The point defect O_i^{0} in rock salt zirconium nitride (in the zirconium-rich limit, using a cell of 32 atoms) was studied in PBEsol, where its defect formation energy equals -0.19 eV.
Within HSE06@PBE, a (100)-oriented surface of C2GeSi in P-4m2 (H-terminated 11.0 Å slab) is found to have an electron affinity (EA) of 2.46 eV.
A sheet of PbCdTe2 in R3m (3 layers) was studied in r²SCAN (remark: doubtful), where its ionization potential (IP) equals 5.04 eV.
Within PET-OMat-S (machine-learned potential), the point defect Pb_Bi in BiLaO3 in R3c (substitution level 1/6) is found to have a ΔE_sub of 0.82 eV.
The (010) surface of MgZnO2 in Cm (4.9 Å film) was studied in HSE06@PBE, where its calculated direct band gap equals 3.896 eV. Measurements on MgZnO2 (alloy, P63mc) find a band gap of 4.5 eV (film).
Within revPBE, a (110)-oriented surface of HgSnTi2 in Pmmm (9.7 Å slab) is found to have a workfunction of 4.08 eV.
PtPdSe2S2 in P21/c was studied in LDA, where its cell length a equals 7.729 Å, its unit cell dimension b equals 5.486 Å, its c lattice constant equals 5.617 Å, its mass per unit volume equals 7.304 g/cm^3, its mean nearest-neighbour (NN) spacing equals 2.288 Å and its angle β between the conventional lattice vectors a and c equals 91.42 degrees.
CGe3 in C2/m was studied in r2SCAN+SOC, where its DOS near EF (about ±0.4 eV) equals 0.058 states/eV per atom.
The point defect V_Ag^{0} in AgF4Y in R-3m (cell size N_atoms = 24) was studied in PBE, where its mean outward displacement of first-shell atoms from the defect site equals 0.200 Å and its max. displacement of host atoms equals 0.354 Å.
MoN2Ta in P63/mmc was studied in PBE, where its DOS near EF (about ±0.2 eV) equals 0.277 states/eV per atom, its shear modulus (VRH average) equals 239.6 GPa, its Hill-averaged Young's modulus equals 581.6 GPa, its elastic stiffness constant C11 equals 604.4 GPa, its elastic stiffness constant C12 equals 177.7 GPa and its elastic stiffness constant C13 equals 182.2 GPa.
Within PBE, Al substituting for Ga in In3GaO6 in R3 (1 in 4) is found to have a cell length a of 5.439 Å, a c lattice constant of 14.40 Å, a ⟨d⟩ from the doped site to its 6 NNs of 1.983 Å and a ΔV_atom/V_atom of -0.887 %.
Within WC, W substituting for Ti in TiNbC2 in R-3m (1 in 7) is found to have a DOS near EF (about ±0.4 eV) of 0.334 states/eV per atom.
A (010)-oriented surface of B2FeNi in Amm2 (8.6 Å slab) was studied in PBEsol, where its surface energy equals 3.32 J m-2.
PdPtSi in P31m was studied in PBE, where its cell length a equals 6.461 Å and its c lattice constant equals 3.662 Å.
Within revPBE, a (010)-oriented surface of h-Al2Ti (12.2 Å slab) is found to have a workfunction of 3.87 eV.
Ni substituting for Mn in MnSb in P63/mmc (1 in 16) was studied in PBEsol, where its DOS near EF (about ±0.4 eV) equals 0.815 states/eV per atom, its spin polarisation in the vicinity of the Fermi level equals -29.82 %, its net μ_spin per cell equals 40.9 μB and its largest single-site spin moment (m_max) equals 2.824 μB.
Within PBE+D3(BJ), the point defect V_Ga^{0} (site 5 of 8) in Ga8SSe7 in P3m1 (48-atom supercell, referenced to the pure elements) is found to have a defect formation energy of 2.58 eV.
Within RPBE, the (110) surface of HfNbC2 in P4/mmm (9.1 Å film) (remark: doubtful: it includes the strain energy of another functional's geometry) is found to have a surface energy of 1.25 J m-2.
Within r²SCAN, a (11-20)-oriented surface of AlInPSb in R3m (6.4 Å slab) is found to have a mean nearest-neighbour (NN) spacing of 2.466 Å, a film thickness (nucleus to nucleus) of 4.920 Å and a closest atom–atom distance of 2.303 Å.
Within PBE, a film with its surfaces parallel to the (0001) planes of Ag3Au (thickness ≈ 10 Å, In substituted for the outermost Ag) is found to have a DOS near EF (about ±0.2 eV) of 0.307 states/eV per atom.
Within HSE06@PBE, a (10-10)-oriented surface of AlGa5N6 in P31m (4.8 Å slab) is found to have an ionization potential (IP) of 6.38 eV.
CdHgS5Zn3 in R3m was studied in HSE06, where its calculated direct band gap equals 1.851 eV.
Nb3VC2N2 in P-6m2 was studied in PBE, where its cell length a equals 3.638 Å, its c lattice constant equals 8.610 Å, its mass per unit volume equals 6.424 g/cm^3, its mean nearest-neighbour (NN) spacing equals 2.086 Å and its closest atom–atom distance equals 2.081 Å.
A (100)-oriented surface of As5Ga2In3 in I-4m2 (8.5 Å slab) was studied in LDA, where its electron affinity (EA) equals 4.22 eV.